First-principles data

ReVS4 (#187); LDA (VWN); density of states within about 0.2 eV of the Fermi energy: 0.872 states/eV per atom
β-Ga2O3; HSEsol; calculated smallest valence-to-conduction band gap at the same k-point: 3.697 eV; vs measured: smallest direct gap = 4.76 eV (β, monoclinic)
ordered PbTe0.5S0.5 (#74), at the lattice parameters of In2TeS; SCAN; density of states within about 0.2 eV of the Fermi energy: 0.225 states/eV per atom
MgCdZn4O6 (#10), (001) plane strained biaxially by -1.6%; DFT-PBEsol (remark: doubtful); hole effective mass (harmonic mean over directions): 0.699 m_e
HfZrNi6 (P-6m2), -1.5% biaxial strain in the (10-10) plane; DFT-PBEsol; density of states within about 0.2 eV of the Fermi energy: 0.249 states/eV per atom; energy relative to the unstrained structure: 6.535 meV per atom; ⟨σ∥⟩ (tension positive): -5.554 GPa
B3P2As (I-4m2), +1% uniaxial strain along [100], other dimensions held; DFT-r2SCAN; average electron effective mass: 0.32 m_e
FeNiB2 (#119); WC; net magnetization: 0.25 μ_B/atom
gamma-HMnO2; DFT-r2SCAN (remark: not the ground state); net magnetization: 1.00 μ_B/atom
bixbyite In2O3 (Ia-3); r2SCAN+D4 (remark: doubtful: it includes the strain energy of another functional's geometry); formation enthalpy: -1.93 eV per atom; vs measured: formation enthalpy = -925.79 kJ/mol (cubic, 298.15 K)
TiMoS4 (P-6m2); PBE+D3(BJ); formation enthalpy: -1.13 eV per atom
WZrN2 (#51); optB88-vdW (remark: doubtful: it includes the strain energy of another functional's geometry); formation enthalpy: -1.21 eV per atom
anti-Ruddlesden-Popper Ba4Sb2O, uniaxial [110] strain of -3%; DFT-r2SCAN; cell volume per atom: 36.0 Å^3/atom; vs measured: unstrained Ba4Sb2O (I4/mmm): volume = 33.55 Å³/atom (diffraction)